Simulation summary

| Formula | Symmetry | Case | Functional | Remark | Result | lab value |
|---|---|---|---|---|---|---|
| YAu4CuGa2 | P4/mmm | - | r²SCAN | - | E_f -0.35 eV atom⁻¹ | - |
| Ba4Mg2BiAsSb2 | Pm | - | GGA-PBEsol | - | cell parameter a 8.677 angstrom; lattice parameter b 4.846 angstrom; c lattice constant 8.761 angstrom; crystallographic density Dx 5.277 g/cm3; nearest-neighbor distance averaged over all atoms 3.037 angstrom; lattice angle β of the conventional cell 106.0 ° | - |
| SnCu | P6/mmm | - | BEEF-vdW | - | DOS within ~0.2 eV of EF 0.424 states/eV per atom; ΔE (vs. P63/mmc phase) 83.22 meV atom⁻¹ | - |
| FeB2 | P63/mmc | - | HSE | - | mean atomic volume 7.3 A^3/atom | FeB2 (P6/mmm): volume 8.12 Å³/atom (diffraction) |
| Fr2K3Cl5 | C2/m | - | r²SCAN | - | mean atomic volume 37.3 A^3/atom | - |
| Cu2CdSnS2Se2 | C2 | -0.75% biaxial strain in the (001) plane | PET-OMAD-S (machine-learned potential) | - | lowest zone-centre optic mode frequency (negative when imaginary) 49.70 cm⁻¹ | - |
| Rb2ZnO2 | I4/mmm | - | LDA | - | E_f -1.49 eV atom⁻¹ | - |
| PdNi2Ga | P4/mmm | +1.6% biaxial strain in the (110) plane | r²SCAN | - | calculated band gap 0.00 eV | - |
| SrSF | C2/m | - | SOGGA | - | mean atomic volume 18.8 A^3/atom | - |
| AlTiTa | P4/nmm | - | r²SCAN | - | ρ0 × λ (∥ c) 44.85 10⁻¹⁶ Ω m² | - |
| LaPtSb | F-43m | - | GGA-PBEsol | doubtful: the gap is so narrow that the bands may be inverted | electron band mass 0.03 m₀ | - |
| hexagonal TaB2 | - | -1% uniaxial strain along [11-20] | rMS-RPBEl | - | mean atomic volume 9.1 A^3/atom | unstrained TaB2 (P6/mmm): volume 8.93 Å³/atom (diffraction) |